{"formula": "(11-21) hexagonal Pb3BaLi2 surface", "sg": "P6/mmm", "xc": "DFT-r2SCAN", "surface energy [J/m2]": 0.48}
{"formula": "B2 ScAl", "sg": "Pm-3m", "xc": "r2SCAN+rVV10", "energy of formation [eV/atom]": -0.48}
{"formula": "cubic In2ZnS4", "sg": "Fd-3m", "case": "temperature: 900, bands: hse06, carriers: holes, doping: 19", "xc": "r2SCAN's bands fitted to HSE06's (with spin-orbit coupling)", "band gap of the bands used, in HSE06 with spin-orbit coupling [eV]": 2.37}
{"formula": "tetragonal NbBO4", "sg": "I4_1/amd", "xc": "DFT-r2SCAN", "volume [Å³/atom]": 8.9, "experiment": "volume 8.81 Å³/atom (diffraction)"}
{"formula": "orthorhombic Si2Se", "sg": "Cmcm", "xc": "Boltzmann equation in r2SCAN+rVV10", "share of the lattice thermal conductivity that is tunnelling between modes at 300 K by the Boltzmann equation in r2SCAN [%]": 0.26, "mean width of the phonons, as a share of their frequency, in r2SCAN with dispersion forces at 300 K [%]": 0.6}
{"formula": "monoclinic ordered Ba0.75Sr0.25Y2CuO5", "sg": "Pm", "xc": "Boltzmann equation in r2SCAN+U", "remark": "without scattering by spins", "ratio of the lattice thermal conductivity in r2SCAN+U at 300 K in the best direction to that in the worst": 1.63, "lattice thermal conductivity in r2SCAN+U at 300 K in the worst direction [W/(m K)]": 1.38, "mean lattice thermal conductivity at 300 K by the Boltzmann equation in r2SCAN+U [W/(m K)]": 1.78}
{"formula": "CaZr4O9", "sg": "C2/m", "xc": "DFT-r2SCAN", "energy of formation [eV/atom]": -3.59}
{"formula": "orthorhombic SnCdAsP", "sg": "I2_12_12_1", "case": "element: Sn", "xc": "a learned potential, harmonic, on a structure that the potential relaxed and DFT didn't", "lowest optical phonon at Γ (negative if imaginary) by a learned potential [cm⁻¹]": 50, "highest phonon at Γ without the LO shift by a learned potential [cm⁻¹]": 338, "lowest phonon among the waves that double the cell (negative if imaginary) by a learned potential [cm⁻¹]": 42, "most imaginary phonon (negative, or 0 if there is none) by a learned potential [cm⁻¹]": 0, "top of the phonon spectrum by a learned potential [cm⁻¹]": 347, "mean phonon frequency by a learned potential [cm⁻¹]": 176}
{"formula": "Hf2NS", "sg": "P63/mmc", "xc": "DFT-r2SCAN", "density [g/cm³]": 11.67, "energy above competing phases [meV/atom]": 153, "cohesive energy [eV/atom]": 6.82, "states at Fermi level [per eV per atom]": 0.39}
{"formula": "monoclinic Nb2ZrZnO8", "sg": "P2", "xc": "DFT-HSE06", "static permittivity": 31.7}
{"formula": "(3 1 1) monoclinic Co2Sc5 surface", "sg": "C2/c", "case": "spin-restricted", "xc": "DFT-r2SCAN", "work function [eV]": 2.91}
{"formula": "orthorhombic Nb3AgO8", "sg": "Ibam", "xc": "DFT-r2SCAN", "net moment [μB/atom]": 0.00}
{"formula": "rhombohedral Ta2Cr2O11", "sg": "R-3m", "xc": "DFT-r2SCAN", "electronic permittivity": 4.54, "lowest optical vibration at Γ [cm⁻¹]": -26, "highest vibration at Γ, with the longitudinal shift [cm⁻¹]": 1102}
{"formula": "(11-20) trigonal Ga3AgScTb surface", "sg": "P3m1", "xc": "DFT-r2SCAN", "work function [eV]": 4.11}
{"formula": "orthorhombic In3Mg2Y", "sg": "Cmmm", "xc": "DFT-r2SCAN", "volume [Å³/atom]": 23.6}
{"formula": "rhombohedral Sc2SBr2", "sg": "R-3m", "xc": "r2SCAN+D4", "bulk modulus [GPa]": 33}
{"formula": "(0 1 0) orthorhombic AlSiCN surface", "sg": "Pmn2_1", "xc": "r2SCAN+rVV10", "surface energy [J/m2]": 2.56}
{"formula": "AlScO3 perovskite", "sg": "Pnma", "case": "temperature: 300", "xc": "DFT-HSE06", "lattice thermal conductivity in its best direction at 300 K by the Boltzmann equation in HSE06 [W/(m K)]": 11.64, "mean lattice thermal conductivity with one isotope of each element at 300 K by the Boltzmann equation in HSE06 [W/(m K)]": 10.91, "share of the heat-carrying phonons' scattering that is by four-phonon collisions at 300 K by the Boltzmann equation in HSE06 [%]": 7.9, "free path beyond which half of the heat is carried at 300 K by the Boltzmann equation in HSE06 [nm]": 35.3, "lattice thermal conductivity along a at 300 K by the Boltzmann equation in HSE06 [W/(m K)]": 10.88, "lattice thermal conductivity along b at 300 K by the Boltzmann equation in HSE06 [W/(m K)]": 10.11}
{"formula": "orthorhombic Li2CsBS3", "sg": "Pnma", "xc": "DFT-r2SCAN", "electronic permittivity by r2SCAN": 3.48}
{"formula": "monoclinic ZrCaGe2O7", "sg": "C2", "xc": "DFT-HSE06", "calculated band gap [eV]": 6.00}
{"formula": "LiCu2AsS4", "sg": "I-42m", "case": "temperature: 300", "xc": "Boltzmann equation in the hybrid HSE06", "mean lattice thermal conductivity at 300 K by the Boltzmann equation in HSE06 [W/(m K)]": 4.53, "lattice thermal conductivity in its worst direction at 300 K by the Boltzmann equation in HSE06 [W/(m K)]": 4.19, "ratio of the best direction's lattice thermal conductivity to the worst's at 300 K by the Boltzmann equation in HSE06": 1.25, "mean width of the phonons, as a share of their frequency, at 300 K by the Boltzmann equation in HSE06 [%]": 3.97, "share of the lattice thermal conductivity that is tunnelling between modes at 300 K by the Boltzmann equation in HSE06 [%]": 3.37}
{"formula": "tetragonal Ti2GeH", "sg": "I4/mcm", "xc": "DFT-r2SCAN", "density [g/cm³]": 5.63, "energy above competing phases [meV/atom]": -13, "cohesive energy [eV/atom]": 4.59, "states at Fermi level [per eV per atom]": 0.45}
{"formula": "orthorhombic MnW3B4", "sg": "Pmm2", "xc": "DFT-r2SCAN", "volume [Å³/atom]": 9.9}
{"formula": "PbSb2Te4", "sg": "R-3m", "case": "temperature: 600, bands: hse06, doping: 20", "xc": "Boltzmann transport in two models of scattering (r2SCAN's bands fitted to HSE06's, with spin-orbit coupling)", "two-signed Seebeck coefficient at 600 K [μV/K]": 8}